DFT results

1. Ni5PdFe2 (space group Pbam, No. 55), (001)-plane biaxial strain: +1%: N12 magnetic moment 1.12 μB per atom
2. WMnPbO6 (space group P312, No. 149), AFM ↑↑↓↓: GGA-PBEsol magnetic moment 0.00 μB per atom
3. Ag2BaGe2 (space group I4/mmm, No. 139), +2.4% [100] uniaxial strain, lateral dimensions fixed: GGA-PBEsol density of states within about 0.2 eV of the Fermi level 0.366 states/eV per atom, energy relative to the unstrained cell 4.344 meV/atom, uniaxial stress, positive in tension 2.699 GPa
4. ordered Ga0.2Al0.8P0.4As0.6 (space group R3m, No. 160): r2SCAN meta-GGA volume 21.9 Å³ per atom
5. Bi4Cu2Ba (space group Cmmm, No. 65): optB88-vdW calculated band gap 0.00 eV
6. GaFeCr2N (space group P4/mmm, No. 123): GGA-PBEsol density of states within about 0.2 eV of the Fermi level 0.824 states/eV per atom, spin polarisation near the Fermi level -3.12 %, shear modulus (Hill average) 129.3 GPa, Young's modulus (Hill average) 330.1 GPa, elastic constant C11 504.7 GPa, elastic constant C12 116.2 GPa
7. VMgF6 (space group C2/m, No. 12), C2/m chemical order, 56% hetero-pairs: HSE06 hybrid DFT calculated band gap 3.01 eV
8. Cu7Ni3 (space group C2/m, No. 12), ε_biax = +3% in the (010) plane, all other strains zero: BEEF-vdW density of states within about 0.2 eV of the Fermi level 0.614 states/eV per atom
9. C11H20N2Se3 (space group P1, No. 1): optPBE-vdW (remark: doubtful: it includes the strain energy of another functional's geometry) formation energy -0.07 eV per atom
10. CdTl2CaF6 (space group P4/mmm, No. 123), at 3 GPa: HSE06 hybrid DFT lattice constant a 4.407 Å, lattice constant c 8.800 Å, density 6.559 g/cm³, mean distance to the nearest neighbour 2.377 Å, mean distance from the Ca site to its 6 nearest neighbours 2.206 Å
11. Sn4Si3 (space group R3m, No. 160), (0001)-plane biaxial strain: +2%: GGA-PBEsol volume 28.8 Å³ per atom
12. CsPbSiO3F (space group P-6m2): M05-2X calculated band gap 7.42 eV
13. NiRbO6I (space group P312, No. 149), at 1.5 GPa: HSE06 hybrid DFT calculated band gap 3.27 eV
14. Ge3Si2C (space group P3m1, No. 156), +3% [0001] uniaxial strain: GGA-PBEsol volume 18.5 Å³ per atom
15. RhMn2Se4 (space group C2/m, No. 12), uud spin arrangement: HSE06 hybrid DFT calculated band gap 0.00 eV
16. In3Sc4N7 (space group I4/mmm, No. 139), at 6 GPa: mBEEF onset of strong absorption (10 per μm) 3.105 eV, reflectance at 589 nm 27.22 %, refractive index at 589 nm 3.170, extinction coefficient at 589 nm 0.185, refractive index at 193 nm 2.323, extinction coefficient at 193 nm 1.659
17. Mg2EuGe2 (space group I4/mmm, No. 139): GGA-PBEsol formation energy -0.51 eV per atom
18. AuPtCa2 (space group Amm2, No. 38): HSE06 hybrid DFT density of states within about 0.2 eV of the Fermi level 0.323 states/eV per atom, mean Fermi velocity 6.905 10⁵ m/s
19. Hg2ZnSeTe2 (space group P3m1): GGA-PBEsol formation energy -0.22 eV per atom
20. Nb2W3Ta2 (space group R-3m, No. 166): DFT-LDA density of states within about 0.2 eV of the Fermi level 0.776 states/eV per atom
21. Pt3Cu3Co2 (space group Pm, No. 6): PET-OMat-S (machine-learned potential) (remark: without LO-TO splitting) highest zone-center phonon 231 cm⁻¹
22. 21H-SiC (space group P3m1), -3% biaxial strain in the (0001) plane: r2SCAN-L calculated band gap 1.75 eV; vs measured: unstrained SiC (4H, P63mc): band gap 3.2 eV (scanning tunnelling spectroscopy)
23. Heusler Ni2MnSb: r2SCAN meta-GGA lowest optical phonon at the zone centre (negative if imaginary) 118.9 cm⁻¹
24. Ga5MgPt4 (space group Cm, No. 8), -1% [001] uniaxial strain: CHGNet 0.3.0 (machine-learned potential) energy relative to the unstrained cell 0.110 meV/atom, uniaxial stress, positive in tension -0.204 GPa